Computed values

ordered Hf<sub>0.5</sub>Zr<sub>0.5</sub> in P-6m2, hexagonal
functional: DFT-PBEsol
calculated band gap E<sub>g</sub>: 0.00 eV

W<sub>2</sub>CAl in R-3m, rhombohedral, in the W<sub>2</sub>CSi lattice
functional: DFT-PBEsol
calculated band gap E<sub>g</sub>: 0.00 eV

Sb2Se3, sheet, +4% uniaxial strain along a shortest lattice vector, other dimensions held
functional: DFT-PBEsol
calculated band gap E<sub>g</sub>: 0.49 eV

Ti2Sn2S5Se3 in Pm, -2.4% uniaxial strain along [100], other dimensions held
functional: r2SCAN+D3(BJ)
calculated band gap E<sub>g</sub>: 0.00 eV

CuSe in P4/nmm, tetragonal
functional: DFT-HSE06
calculated band gap E<sub>g</sub>: 0.00 eV

PbTiN<sub>2</sub> in P4/nmm, tetragonal, -2.4% isotropic strain within the (100) plane
functional: DFT-r2SCAN
calculated band gap E<sub>g</sub>: 0.29 eV

Ga3AlN4 in Pm, -3% biaxial strain in the (001) plane, other dimensions held
functional: DFT-PBEsol
calculated band gap E<sub>g</sub>: 2.75 eV
measured: Ga3AlN4 (alloy, P63mc): band gap = 3.95 eV (film, 106 nm, 300 K, spectroscopic ellipsometry)

B<sub>4</sub>N<sub>3</sub>P in Cm, monoclinic
functional: DFT-PBE
calculated band gap E<sub>g</sub>: 0.77 eV

KBaTiBiO6 in F-43m, at 12 GPa
functional: revPBE
calculated band gap E<sub>g</sub>: 0.82 eV

B1 NaF, pressurized to 6 GPa
functional: DFT-PBEsol
calculated band gap E<sub>g</sub>: 6.87 eV
measured: NaF (Fm-3m) at ambient pressure: band gap = 11.5 eV (approximate)

MgGeNAs in P3m1, on the lattice of MgGeNSb
functional: DFT-HSE06
calculated band gap E<sub>g</sub>: 1.46 eV

BaCa<sub>2</sub>Sn<sub>3</sub>O<sub>9</sub> in P4/mmm, tetragonal
functional: PBE0@PBE
calculated band gap E<sub>g</sub>: 3.81 eV